First-principles data

Measurements on NiMoO4 (C2/m) find a band gap of 2.35 eV (monoclinic alpha-NiMoO4, powder, UV-Vis absorption) and an ordered moment of 1.62 μB (for Ni, 1.5 K, neutron powder diffraction).
Q: What does r2SCANh give for alpha-NiMoO4 (space group C2/m)?
A: The calculated largest Eg near the Fermi energy is 3.809 eV, the calculated E_LUMO − E_HOMO is 3.809 eV and the largest atomic spin magnetic moment is 1.716 μ_B.